We ran PET-MAD-S 1.6 (machine-learned potential) on Sr2Hg4CdIn (R-3m) (+0.8% uniaxial strain along [1-100]) and found that its cell volume per atom is 26.4 Å³/atom. When NdLaCrGa6 (F-43m) is calculated with DFT (PBE), the E_form is -0.49 eV/atom. Measurements on Se (P3121) find a shear modulus of 6.6 GPa (trigonal gray, polycrystal), a Young's modulus of 24 GPa, a C11 of 18.7 GPa (hexagonal, single crystal, 300 K), a C12 of 7.1 GPa (hexagonal, single crystal, 300 K) and a C13 of 20.2 GPa (single crystal). We ran PBE+D3(BJ) on selenium (Se) (P3121) and found that its Voigt–Reuss–Hill shear modulus is 18.97 GPa, its polycrystalline Young's modulus (Hill) is 46.30 GPa, its C11 is 35.70 GPa, its C12 is 9.32 GPa and its C13 is 26.82 GPa. We ran DFT (PBEsol) on LiInO2 (I41/amd) (+2.4% biaxial strain in the (001) plane) and found that its cell volume per atom is 11.1 Å³/atom. When NiBaSTe (Pmm2) is calculated with r2SCAN meta-GGA (remark: doubtful: it includes the strain energy of another functional's geometry), the E_form is -1.14 eV/atom. Experimentally, YTaO4 (P2/c) has a = 5.109, c = 5.296 Å (powder, synchrotron X-ray diffraction, on the paper's own axes). Experimentally, YTaO4 (M' monoclinic, P2/c) has a density of 7.55 g/cm³ (lightly doped phosphor). When M'-YTaO4 (P2/c) is calculated with DFT (PBE), the cell length a is 5.139 angstrom, the b is 5.526 angstrom, the cell parameter along the c axis is 5.327 angstrom, the volumetric mass density is 7.376 g/cc, the mean nearest-neighbour (NN) spacing is 1.983 angstrom and the lattice parameter β (conventional cell) is 96.41 deg. We ran LAK on Ga2AlSc2N5 (R3m) (remark: doubtful: it includes the strain energy of another functional's geometry) and found that its E_form is -1.11 eV/atom. We ran DFT (PBE) on Zr3Si3N8 (Imm2) and found that its cell length a is 6.380 angstrom, its b is 6.954 angstrom, its cell parameter along the c axis is 7.524 angstrom, its volumetric mass density is 4.676 g/cc and its mean nearest-neighbour (NN) spacing is 1.809 angstrom.